Benchmark for Rb2NaMnF6 (I4/mmm)

### Lattice constant a
| source | value | notes |
|---|---|---|
| HSE | 5.935 Å | calculated |
| PBE+U | 6.017 Å | calculated |
| r²SCAN | 5.873 Å | calculated |
| lab | 5.915 Å | diffraction |

### Volume
| source | value | notes |
|---|---|---|
| r2SCAN+U+rVV10 | 14.71 Å³/atom | calculated |
| PBE+U | 16.05 Å³/atom | calculated |
| PET-OMat-S (machine-learned potential) | 16.02 Å³/atom | calculated |
| r2SCAN+U | 15.04 Å³/atom | calculated |
| r²SCAN | 15.01 Å³/atom | calculated |
| GGA-PBEsol | 15.07 Å³/atom | calculated |
| GGA-PBE | 16.05 Å³/atom | calculated |
| HSE | 15.49 Å³/atom | calculated |
| lab | 15.15 Å³/atom | diffraction |

### Lattice constant c
| source | value | notes |
|---|---|---|
| HSE | 8.791 Å | calculated |
| r²SCAN | 8.706 Å | calculated |
| PBE+U | 8.87 Å | calculated |
| lab | 8.66 Å | diffraction |

### Curie-Weiss temperature
| source | value | notes |
|---|---|---|
| r2SCAN+U fit to orders | 1 K | calculated |
| r2SCAN+U | 1.3 K | calculated |
| lab | -8 K | powder, magnetic susceptibility |